DFT results

* BaSnF6 (R-3m), +2% uniaxial strain along [11-20], other dimensions held: PBEsol+D3 calculated bandgap 4.52 eV
* SnAlMn (I4mm): sX-LDA calculated bandgap 0.63 eV
* MgZn2Se2Te (Cm): evGW@r2SCAN calculated bandgap 2.12 eV
* AlTe (C2/m): HISS calculated bandgap 0.00 eV
* Li4Se3S (P3m1), shear strain of +3.6% between the [0001] and [11-20] directions: DD-r2SCANH calculated bandgap 1.72 eV
* zinc blende SiGe (F-43m): HSE12s calculated bandgap 1.06 eV; vs lab value: Si0.5Ge0.5 (alloy, amorphous): optical gap 1.43 eV (film, hydrogenated a-Si,Ge:H, about 50 at.% Ge, magnetron sputtered, Tauc plot)
* AlBP2 (R3m): N12-SX calculated bandgap 1.40 eV
* CuAuLa2 (P4/mmm): r2SCAN calculated bandgap 0.00 eV
* Ga2CuAgO4 (P-6m2), (0001)-plane biaxial strain: -1.2%: HSE06 calculated bandgap 1.72 eV
* 6H-SiC (P6_3mc), (10-10)-plane biaxial strain: -0.5%: PBEsol+D3(BJ) calculated bandgap 1.87 eV; vs lab value: unstrained SiC (6H, P63mc): band gap 2.9 eV (300 K, indirect)
* chalcostibite CuSbS2, under uniaxial strain of +3.6% in the [100] direction: HSE06 calculated bandgap 1.66 eV; vs lab value: CuSbS2 (Pnma): band gap 1.5 eV (direct, p-type)
* SnRhNb (F-43m): B1WC calculated bandgap 1.46 eV
* IF3 (Cmc2_1), pressure: 2 GPa: LDA calculated bandgap 1.21 eV
* BiSbIn2O6 (Pmn2_1), under uniaxial strain of +1% in the [001] direction: WC calculated bandgap 1.93 eV
* wurtzite InP (P63mc), -1.5% biaxial strain in the (10-10) plane: evGW0@PBEsol calculated bandgap 1.34 eV; vs lab value: InP (P63mc): band gap 1.42 eV (nanostructure, 300 K, photoluminescence)
* Sn2S3Te (P-3m1), +1% biaxial strain parallel to (0001), zero out-of-plane strain: HSE06+D3(BJ) calculated bandgap 1.11 eV
* hexagonal diamond Si (P63/mmc), +2% biaxial strain in the (11-20) plane, other dimensions held: HSE06 calculated bandgap 0.91 eV; vs lab value: unstrained Si (4-layer polytype, P63/mmc): band gap 1.2 eV (optical transmission)
* SnZrRaBaO6 (F-43m): r2SCAN calculated bandgap 4.61 eV
* AlV3Nb2 (R-3m), (11-20)-plane biaxial strain: +2.4%: HSE06 calculated bandgap 0.00 eV
* Ga5N2As3 (I-4m2): HSE06 calculated bandgap 0.84 eV
* PdSnTe4 (C2/m): rev-vdW-DF2 calculated bandgap 0.00 eV
* Sn2AgAuBa (F222): HISS+SOC calculated bandgap 0.00 eV
* InFe2Sc (Fm-3m): HSE03 calculated bandgap 0.00 eV
* GaAl3P2AsSb (Pmm2): MN15-L calculated bandgap 0.92 eV